DFT results

DFT (r2SCAN) gives ordered chalcopyrite zinc tin phosphide (biaxially strained by +0.8% in the (100) plane) (remark: without LO-TO splitting) a highest-frequency Γ mode without LO–TO splitting of 352 cm⁻¹.
DFT (PBEsol) predicts that NiCu3Al2 (Cmmm) has a DOS within ~0.2 eV of E_F of 0.372 states/eV per atom.
DFT (PBEsol) gives TaVIr6Al4 (I4/mmm) an atomic volume of 14 Å³ per atom.
LAK predicts that Ti6RuAlC4 (P-6m2) (remark: doubtful: it includes the strain energy of another functional's geometry) has a formation energy per atom of -0.8 eV per atom.
hybrid DFT (HSE06) predicts that TiVSi (P4/nmm) (-1% uniaxial strain along [100]) has a softest optical mode frequency at q = 0 (negative if unstable) of 170.0 cm⁻¹.
hybrid DFT (HSE06) predicts that Mg5HgO6 (P-3m1) has a calculated minimum direct band gap of 2.697 eV.
DFT (LDA) gives CsBiSTe (R3m) a C33 of 64.77 GPa, a C44 of 24.31 GPa, a Poisson's ratio (Hill) of 0.277, a polycrystalline longitudinal sound velocity of 3.195 km s⁻¹, a polycrystalline transverse sound velocity of 1.774 km s⁻¹ and a Debye temperature from elastic wave velocities of 182.2 K.
GAM predicts that Hg2Cd4SeTe5 (P3m1) has a bulk elastic modulus of 29 GPa.
DFT (r2SCAN) gives α-Zn2V2O7 (C2/c) (+3% biaxial strain in the (001) plane) a cell length a of 7.691 Å, a b of 8.512 Å, a c of 9.939 Å, a density of 3.823 g/cm^3, a mean nearest-neighbour (NN) spacing of 1.746 Å and a min. O–1NN distance of 1.662 Å. Measurements on Zn2V2O7 (C2/c) find a = 7.434, b = 8.325, c = 10.095 Å (powder X-ray diffraction, on the paper's own axes).
DFT (PBEsol) predicts that K2InBiIBr5 (P1) has a formation energy per atom of -1.2 eV per atom.
DFT (PBEsol) predicts that GaAl2N3 (I-4m2) has an orientationally averaged effective hole mass (harmonic average) of 0.601 mₑ.
PET-OMAD-S (machine-learned potential) gives SnPtS2Se2 (C2) a softest optical mode frequency at q = 0 (negative if unstable) of 49.90 cm⁻¹.